formula; symmetry; system; method; remark; result; observed
tetragonal SrSnO3; I4/mcm; -; rigid-ion Morse (force field); -; atomic volume 13.4 Å³ per atom; SrSnO3 (Pnma): volume = 13.07 Å³/atom (diffraction)
monoclinic HfVW2O10; Cm; -; PBEsol; -; ΔHf -2.49 eV atom⁻¹; -
Lu3Sc3P2As3Sb; Cm; -; r²SCAN; doubtful: it includes the strain energy of another functional's geometry; ΔHf -1.55 eV atom⁻¹; -
tetragonal U2Ni2In; P4/mbm; +2.4% (001) biaxial strain, out-of-plane dimension fixed; r²SCAN; -; magnetic moment per atom 0.78 μB per atom; -